CdI2-type FeBr₂, +2% uniaxial deformation along [112̄0] by DFT-LDA => magnetization M 1.33 μB/atom [lab value: unstrained FeBr2 (P-3m1): saturation moment per atom 1.416 μB (in a saturating field, 4.2 K, magnetization above the metamagnetic transition at 3.15 T)]
Ca₃TiMn₂O₉ (P3̄m1, no. 164) by r2SCAN meta-GGA => largest single-site spin moment (m_max) 2.750 Bohr magnetons